DFT results

r²SCAN+rVV10 predicts that tetragonal copper monoiodide has a volume of 26 Å^3/atom. In the lab, CuI (F-43m) shows a volume of 29.08 Å³/atom (diffraction).
GFN1-xTB (tight binding) predicts that CSi3 (P3m1, no. 156) (remark: without LO-TO splitting) has a highest Γ-point phonon frequency of 631 cm-1.
SCAN predicts that W2Mn3Si (P63/mmc) (-3.6% uniaxial strain along [0001]) has a net spin moment of 0.8 μB/atom.
SCAN predicts that TiHf3O8 (P2/m, no. 10) ((100) in-plane biaxial strain of +1%) has a volume of 12 Å^3/atom.
PET-OMAD-S (machine-learned potential) predicts that AlCuCs2Cl6 (P4/mmm, no. 123) (remark: without LO-TO splitting) has a highest Γ-point phonon frequency of 461 cm-1.
LAK gives Fe2Li2PAs (P4mm, no. 99) ((001)-layered antiferromagnetic order) a N(E) within ~0.4 eV of EF of 0.533 states/eV per atom and a maximum site-projected spin moment of 2.380 μB.
PBEsol predicts that AgCuRu (I4mm, no. 107) ((110) in-plane biaxial strain of +1.5%) has a unit-cell parameter a of 2.615 Å, a lattice parameter c of 12.23 Å, a mass density of 10.82 g cm⁻³, a ⟨dNN⟩ of 2.607 Å, a shortest center-to-vertex distance in the Ag coordination polyhedron of 2.615 Å and a maximum distance from Ag to its first-shell neighbors of 2.901 Å.
SevenNet-l3i5 (machine-learned potential) predicts that InB2N3 (Cmc2_1, no. 36) has a volume of 8 Å^3/atom.